1. tetragonal WBaO4, +2% biaxial strain parallel to (100): DFT-HSE06 volume 17.3 Å³ per atom
2. PtIrPd6 (space group P4/mmm, No. 123): DFT-PBEsol volume 14.5 Å³ per atom
3. Sn2Ag5Cu (space group Pm, No. 6), -1% uniaxial deformation along [001]: PET-OMat-S (machine-learned potential) (remark: doubtful: this method may have relaxed the cell to another structure than the given one) volume 18.7 Å³ per atom
4. Sn4Pd (space group Ccce, No. 68), +3% uniaxial deformation along [100]: PET-MAD-S 1.6 (machine-learned potential) volume 24.5 Å³ per atom [lab value: unstrained Sn4Pd (Ccce): volume 23.55 Å³/atom (diffraction)]
5. CuV3O8 (space group C2/m): DFT-PBEsol volume 12.5 Å³ per atom
6. RhBaO6I (space group P312, No. 149), at 10 gigapascals: DFT-PBEsol (remark: doubtful: two programs disagree under PBEsol) volume 14.2 Å³ per atom
7. Al4InAs4Sb (space group I-4m2, No. 119), at 8 gigapascals: DFT (LDA) volume 22.2 Å³ per atom
8. ordered Sn0.6Si0.4 (space group R3m, No. 160), -0.8% uniaxial deformation along [11-20]: GFN1-xTB (tight binding) volume 28.6 Å³ per atom
9. Rb2VCl2Br4 (space group I4/mmm), spins parallel: DFT-PBEsol volume 29.2 Å³ per atom
10. TiAlLiSe4 (space group I-4, No. 82): SCAN volume 25.9 Å³ per atom
11. epsilon-SnAg3 (space group Pmmn, No. 59): DFT-HSE06 volume 19.1 Å³ per atom [lab value: volume 18.49 Å³/atom (diffraction)]
12. ScLaO2Se (space group Cmcm, No. 63): MACE-MPA-0 (machine-learned potential) volume 18.3 Å³ per atom
13. Mo6NiTa2 (space group C2/m, No. 12): DFT-r2SCAN volume 15.7 Å³ per atom
14. Ca2N2S (space group C2/c, No. 15), at 8 gigapascals: DFT-PBEsol volume 15.1 Å³ per atom
15. InAg2SbSe4 (space group I-4m2, No. 119), +0.5% biaxial strain parallel to (001): CHGNet 0.3.0 (machine-learned potential) volume 23.8 Å³ per atom
16. Nb4Pb4BiSb3 (space group I4mm): PET-OMat-S (machine-learned potential) volume 24.1 Å³ per atom
17. Pb3CaGe2O8 (space group C2, No. 5): DFT-PBEsol volume 15.1 Å³ per atom
18. Sn2CuPd2Au (space group P3m1, No. 156): rMS-RPBEl volume 16.9 Å³ per atom
19. Ba2RhPdSn4 (space group Amm2), +1.5% biaxial strain in the (100) plane: DFT-r2SCAN volume 27.7 Å³ per atom
20. Mg2GeSe4 (space group Fd-3m, No. 227), +1.5% biaxial strain parallel to (001): PET-OMat-S (machine-learned potential) volume 24.1 Å³ per atom
21. TiS2 (space group P4_2/mnm, No. 136): MACE-MPA-0 (machine-learned potential) volume 19.6 Å³ per atom [lab value: TiS2 (C2/m): volume 39.12 Å³/atom (diffraction)]
22. CuPt8 (space group I4/mmm, No. 139): DFT-HSE06 volume 14.8 Å³ per atom
23. Pt2Sc3Mg (space group P4/mmm, No. 123): DFT-PBEsol volume 18.8 Å³ per atom
24. Hf5Pd (space group Cmmm), -0.5% uniaxial strain along [100]: vdW-DF2 volume 22.0 Å³ per atom